{"formula": "AgNi2F6", "sg": "P-1, no. 2", "xc": "HSE", "calculated minimum direct band gap [eV]": 2.04}
{"formula": "CaBi2PdO6", "sg": "R3", "xc": "HSE", "calculated minimum direct band gap [eV]": 2.51, "calculated fundamental gap including spin–orbit effects [eV]": 2.25, "calculated smallest same-k valence-to-conduction gap with SOC [eV]": 2.42}
{"formula": "KNaFeSi4O10", "sg": "P-1", "xc": "HSE", "calculated minimum direct band gap [eV]": 3.19}
{"formula": "Cs3Cu5O4", "sg": "P2_1/c, no. 14", "xc": "HSE", "calculated minimum direct band gap [eV]": 3.10, "calculated fundamental gap including spin–orbit effects [eV]": 3.09}
{"formula": "Rb2ZrSi2O7", "sg": "P2_1/m, no. 11", "xc": "HSE", "calculated minimum direct band gap [eV]": 6.28, "calculated fundamental gap including spin–orbit effects [eV]": 6.27}
{"formula": "KSrUCl6", "sg": "P-31c, no. 163", "xc": "HSE", "calculated minimum direct band gap [eV]": 3.33}
{"formula": "Cs4V2O7", "sg": "C2/m", "xc": "HSE", "calculated minimum direct band gap [eV]": 5.16, "calculated fundamental gap including spin–orbit effects [eV]": 5.14}
{"formula": "Ca2Sb2O2Se3", "sg": "C2/m", "xc": "HSE", "calculated minimum direct band gap [eV]": 1.04, "calculated fundamental gap including spin–orbit effects [eV]": 0.60, "calculated smallest same-k valence-to-conduction gap with SOC [eV]": 0.97}
{"formula": "Pb2Cu(AsO4)2", "sg": "C2/m, no. 12", "xc": "HSE", "calculated minimum direct band gap [eV]": 3.96, "calculated fundamental gap including spin–orbit effects [eV]": 3.85}
{"formula": "FrH2AsO4", "sg": "Fdd2", "xc": "r²SCAN", "calculated minimum direct band gap [eV]": 4.64, "calculated fundamental gap including spin–orbit effects [eV]": 4.63, "calculated smallest same-k valence-to-conduction gap with SOC [eV]": 4.63}
{"formula": "K2PbO3", "sg": "P63/mcm", "xc": "HSE", "calculated minimum direct band gap [eV]": 2.52, "calculated fundamental gap including spin–orbit effects [eV]": 2.42, "calculated smallest same-k valence-to-conduction gap with SOC [eV]": 2.52}
{"formula": "BiBr2Cl", "sg": "C2/m, no. 12", "xc": "r2SCAN+rVV10", "calculated minimum direct band gap [eV]": 3.25, "calculated fundamental gap including spin–orbit effects [eV]": 2.24}
{"formula": "Li9CrN5", "sg": "P-1, no. 2", "xc": "HSE", "calculated minimum direct band gap [eV]": 2.26, "calculated fundamental gap including spin–orbit effects [eV]": 2.24}
{"formula": "Na2NiPdF8", "sg": "Cmmm", "xc": "HSE", "calculated minimum direct band gap [eV]": 2.54}
{"formula": "BaGeP2", "sg": "C2/c, no. 15", "xc": "HSE", "calculated minimum direct band gap [eV]": 1.46, "calculated fundamental gap including spin–orbit effects [eV]": 1.42}
{"formula": "C12H9BrN4O", "sg": "P-1", "xc": "HSE", "calculated minimum direct band gap [eV]": 3.15, "calculated fundamental gap including spin–orbit effects [eV]": 3.10}
{"formula": "C16H20Mo6N6O22Zn", "sg": "P-1, no. 2", "xc": "HSE", "calculated minimum direct band gap [eV]": 3.60, "calculated fundamental gap including spin–orbit effects [eV]": 3.59}
{"formula": "CsCuFeF6", "sg": "P1, no. 1", "xc": "r2SCAN+U", "calculated minimum direct band gap [eV]": 1.08}
{"formula": "Cu2Pt(NH3)2(CN)6", "sg": "P-3m1", "xc": "HSE", "calculated minimum direct band gap [eV]": 3.84, "calculated fundamental gap including spin–orbit effects [eV]": 3.82, "calculated smallest same-k valence-to-conduction gap with SOC [eV]": 3.82}
{"formula": "Rb2BaNb2O7", "sg": "C2/m, no. 12", "xc": "HSE", "calculated minimum direct band gap [eV]": 3.53, "calculated fundamental gap including spin–orbit effects [eV]": 3.14}
{"formula": "Sr2GeF8", "sg": "C2/m, no. 12", "xc": "HSE", "calculated minimum direct band gap [eV]": 7.71, "calculated fundamental gap including spin–orbit effects [eV]": 7.71}
{"formula": "Tl2SnTeO6", "sg": "P-31c, no. 163", "xc": "HSE", "calculated minimum direct band gap [eV]": 3.02, "calculated fundamental gap including spin–orbit effects [eV]": 2.91, "calculated smallest same-k valence-to-conduction gap with SOC [eV]": 2.96}
{"formula": "Cu4Te5O12Cl4", "sg": "P4/n, no. 85", "xc": "HSE", "calculated minimum direct band gap [eV]": 3.61, "calculated fundamental gap including spin–orbit effects [eV]": 3.60}
{"formula": "AgNiPdF6", "sg": "P42nm", "xc": "HSE", "calculated minimum direct band gap [eV]": 1.17}
{"formula": "TiBr2Cl", "sg": "Amm2, no. 38", "xc": "HSE", "calculated minimum direct band gap [eV]": 2.43}
{"formula": "AuIn5Te8", "sg": "P-42m, no. 111", "xc": "HSE", "calculated minimum direct band gap [eV]": 0.94, "calculated fundamental gap including spin–orbit effects [eV]": 0.71, "calculated smallest same-k valence-to-conduction gap with SOC [eV]": 0.71, "experimental value": "AuIn5Te8 (alloy, P-42c): band gap 0.77 eV (UV-vis absorption)"}
{"formula": "K8P2Po", "sg": "Immm, no. 71", "xc": "HSE", "calculated minimum direct band gap [eV]": 1.09, "calculated fundamental gap including spin–orbit effects [eV]": 1.04, "calculated smallest same-k valence-to-conduction gap with SOC [eV]": 1.08}
{"formula": "Na3TlPa2Te6", "sg": "C2/m, no. 12", "xc": "HSE", "calculated minimum direct band gap [eV]": 1.44}
{"formula": "CsGaO2", "sg": "Cmce, no. 64", "xc": "HSE", "calculated minimum direct band gap [eV]": 4.91, "calculated fundamental gap including spin–orbit effects [eV]": 4.76}
{"formula": "Ag2CdGeS4", "sg": "Pna2_1, no. 33", "xc": "HSE", "calculated minimum direct band gap [eV]": 2.01, "calculated fundamental gap including spin–orbit effects [eV]": 1.99, "experimental value": "band gap 2.32 eV (orthorhombic, Pna2_1), band gap 2.32 eV (UV/vis/NIR diffuse reflectance)"}
{"formula": "NaCoPaO4", "sg": "Imma, no. 74", "xc": "HSE", "calculated minimum direct band gap [eV]": 4.42, "calculated fundamental gap including spin–orbit effects [eV]": 4.26}
{"formula": "Ge3SeS2", "sg": "P21/m", "xc": "GW (G0W0@r2SCAN)", "calculated minimum direct band gap [eV]": 1.39, "QP renormalization factor Z_VBM": 0.76, "Z(CBM)": 0.78, "calculated fundamental gap including spin–orbit effects [eV]": 1.00, "calculated smallest same-k valence-to-conduction gap with SOC [eV]": 1.38}